First-principles data

ordered Sc₀.₇₅In₀.₂₅N (C2/m), (001) plane strained biaxially by -1.5%, remaining dimensions unchanged
functional: PBEsol
average electron effective mass: 0.34 mₑ

ordered In₀.₇₅Ga₀.₂₅Te (P3m1), biaxial ε∥ = -1%, (0001) plane
functional: TASK
remark: doubtful
average electron effective mass: 0.16 mₑ

TiPtS₄ (P2/m)
functional: rev-vdW-DF2
remark: doubtful
average electron effective mass: 0.40 mₑ

2H-SiC (P6₃mc), +0.75% [11̄00]/[0001] shear strain
functional: GFN1-xTB (tight binding)
average electron effective mass: 0.55 mₑ
measured: unstrained SiC (phase not stated): electron mass 0.6 m_e

CdNiO2 (R-3m)
functional: PBE+U
average electron effective mass: 0.18 mₑ

LiNiGaCl6 (P-31c)
functional: PBEsol
remark: not the ground state; doubtful
average electron effective mass: 1.82 mₑ

Cd3Mg3SeTe5 (Cm)
functional: PBEsol
average electron effective mass: 0.11 mₑ

Sr₂OS (R3̄m)
functional: PBEsol
average electron effective mass: 0.44 mₑ

LaCuOSe (P4/nmm), -1.5% biaxial strain in the (110) plane, other dimensions held
functional: AM05
remark: doubtful
average electron effective mass: 0.43 mₑ

kyanite (Al2SiO5) (P-1), at 3 GPa
functional: r2SCAN
average electron effective mass: 0.42 mₑ

spinel Y₂CdS₄, biaxial ε∥ = +1.5%, (001) plane
functional: GLLB-SC
average electron effective mass: 0.27 mₑ

cubic ZrO₂ (Fm3̄m)
functional: PBEsol
average electron effective mass: 0.76 mₑ

ordered NaTa₀.₅Nb₀.₅O₃ (Fm3̄m)
functional: PBEsol
remark: doubtful
average electron effective mass: 0.39 mₑ

TiSi₃O₈ (C2)
functional: PBE
remark: doubtful
average electron effective mass: 4.96 mₑ

Mg3Zn2O5 (C2/m), -1.5% uniaxial strain along [001]
functional: PBEsol
average electron effective mass: 0.29 mₑ

ordered Ge₁.₅Si₁.₅N₄ (P6̄), (0001) plane strained biaxially by +1.5%, remaining dimensions unchanged
functional: PBE
average electron effective mass: 0.34 mₑ

ScCu₃S₃ (R3̄)
functional: PBEsol
average electron effective mass: 0.83 mₑ

Li₂MnO₂F (Cc), biaxial ε∥ = -2%, (001) plane
functional: PBEsol
remark: doubtful: the gap is so narrow that the bands may be inverted
average electron effective mass: 0.58 mₑ

YGe₂TaO₆ (Fm3̄m)
functional: vdW-DF-C09
average electron effective mass: 0.28 mₑ

cubic SrTiO₃, biaxial ε∥ = -1%, (001) plane
functional: LDA
average electron effective mass: 0.55 mₑ
measured: SrTiO3 (Pm-3m): electron mass 1.8 mₑ (roughly, a density-of-states mass, at light doping, below 9 K, from the electronic specific heat, on Nb-doped single crystals)

rock-salt MgO
functional: PBE
average electron effective mass: 0.35 mₑ

ordered AgTa₀.₅Nb₀.₅S₃ (Pmc2₁)
functional: PBE
remark: doubtful
average electron effective mass: 1.56 mₑ

CdInAlO₄ (R3m), +2% [112̄0] uniaxial strain, lateral dimensions fixed
functional: PBEsol+D3
remark: doubtful: the differences between the cells may be largely numerical noise or rounding
average electron effective mass: 0.20 mₑ

alpha-CaF₂, +2.25% [001]/[110] shear strain
functional: r2SCAN
average electron effective mass: 0.56 mₑ

ordered In₀.₂₅Al₀.₇₅N (Pm), biaxial ε∥ = +4.5%, (001) plane
functional: GLLB-SC
average electron effective mass: 0.24 mₑ

ordered Mg₀.₅Zn₀.₅S₀.₅Se₀.₅ (P3m1), pressure: 1.5 GPa
functional: PBEsol
average electron effective mass: 0.18 mₑ

ScAlO₃ (R3c)
functional: PBEsol
remark: doubtful
average electron effective mass: 2.74 mₑ

O3-NaCoO₂ (R3̄m)
functional: SCAN
average electron effective mass: 1.19 mₑ

wurtzite GaN (P6₃mc), biaxial ε∥ = +3%, (0001) plane
functional: GLLB-SC
average electron effective mass: 0.16 mₑ
measured: unstrained GaN (wurtzite, P63mc): electron mass 0.2 m_e (at band edge)

kesterite Ag₂ZnSiSe₄
functional: PBEsol
average electron effective mass: 0.09 mₑ

ordered InGa₀.₅Al₀.₅O₃ (Cm), biaxial ε∥ = -3.6%, (100) plane
functional: r2SCAN
average electron effective mass: 0.27 mₑ

Hf₃S₄Se₂, 2D form, +1% in-plane uniaxial strain perpendicular to the shortest lattice vector
functional: PBE
remark: doubtful
average electron effective mass: 0.42 mₑ